| Compound | Space group | Theory | Remark | Result | lab value |
|---|---|---|---|---|---|
| CoIr3 | I4/mmm | r²SCAN | - | largest atomic magnetic moment 2.08 μB; J_s 0.57 T; modulus of the electron spin polarization P(E_F) 22 %; energy gain of the FM state over the most stable alternative spin configuration 5 meV per magnetic atom | - |
| Heusler Rh2MnGe | Fm-3m | r²SCAN | - | largest atomic magnetic moment 3.88 μB; J_s 1.06 T; modulus of the electron spin polarization P(E_F) 85 %; energy gain of the FM state over the most stable alternative spin configuration 152 meV per magnetic atom | saturation moment per atom 1.07 μB (L2_1) |
| Mn5PdS8 | C2/m | r²SCANh | the magnetic order is undecided | largest atomic magnetic moment 4.13 μB; J_s 0.00 T; energy gain of the FM state over the most stable alternative spin configuration -45 meV per magnetic atom | - |
| Ba6Pt2Zn | C2/m | r²SCAN | the magnetic order is undecided | largest atomic magnetic moment 0.10 μB; J_s 0.02 T; modulus of the electron spin polarization P(E_F) 8 % | - |
| NaCrO(AsO4) | C2/c | r²SCANh | the magnetic order is undecided | largest atomic magnetic moment 1.76 μB; J_s 0.26 T | - |
| ThZr2Co9 | R-3m | r²SCAN | - | largest atomic magnetic moment 1.55 μB; J_s 0.72 T; modulus of the electron spin polarization P(E_F) 41 %; energy gain of the FM state over the most stable alternative spin configuration 30 meV per magnetic atom | - |
| Hf2Mn3Ir | P63/mmc | r²SCAN | the magnetic order is undecided | largest atomic magnetic moment 3.12 μB; J_s 0.00 T; modulus of the electron spin polarization P(E_F) 0.00 %; energy gain of the FM state over the most stable alternative spin configuration -46 meV per magnetic atom | - |
| PdCrF6 | P-1 | r²SCAN+U | - | largest atomic magnetic moment 2.29 μB; J_s 0.00 T; energy gain of the FM state over the most stable alternative spin configuration -31 meV per magnetic atom | - |
| CaMn2Bi2 | P-3m1 | r²SCAN | - | largest atomic magnetic moment 4.33 μB; J_s 0.00 T; energy gain of the FM state over the most stable alternative spin configuration -206 meV per magnetic atom | ordered moment 3.85 μB (trigonal CaAl2Si2-type, for Mn, neutron diffraction) |
| double perovskite Ho2NiMnO6 | - | r²SCAN+U | 4f moments left out | largest atomic magnetic moment 2.70 μB; J_s 0.54 T; energy gain of the FM state over the most stable alternative spin configuration 11 meV per magnetic atom | - |
| SrCe2N3 | P63/mmc | r²SCAN | the magnetic order is undecided | largest atomic magnetic moment 0.42 μB; J_s 0.00 T; modulus of the electron spin polarization P(E_F) 0.00 %; energy gain of the FM state over the most stable alternative spin configuration 0.0 meV per magnetic atom | - |
| PrCrB4 | Pbam | r²SCAN | 4f moments left out | largest atomic magnetic moment 1.88 μB; J_s 0.00 T; modulus of the electron spin polarization P(E_F) 0.00 %; energy gain of the FM state over the most stable alternative spin configuration -272 meV per magnetic atom | - |
| Cs2N2Cl | C2/m | vdW-DF3-opt2 | the magnetic order is undecided | largest atomic magnetic moment 0.02 μB; J_s 0.01 T; modulus of the electron spin polarization P(E_F) 6 % | - |
| Fe3CrV4O16 | C2 | r²SCAN+U | - | largest atomic magnetic moment 3.94 μB; J_s 0.00 T; energy gain of the FM state over the most stable alternative spin configuration -14 meV per magnetic atom | - |
| Fe5Ga2Si | I4/mmm | r²SCAN | - | largest atomic magnetic moment 2.63 μB; J_s 0.00 T; modulus of the electron spin polarization P(E_F) 0.00 %; energy gain of the FM state over the most stable alternative spin configuration -37 meV per magnetic atom | - |
| NiInCr4Se8 | F-43m | r²SCAN | - | largest atomic magnetic moment 2.92 μB; J_s 0.00 T; energy gain of the FM state over the most stable alternative spin configuration -32 meV per magnetic atom | - |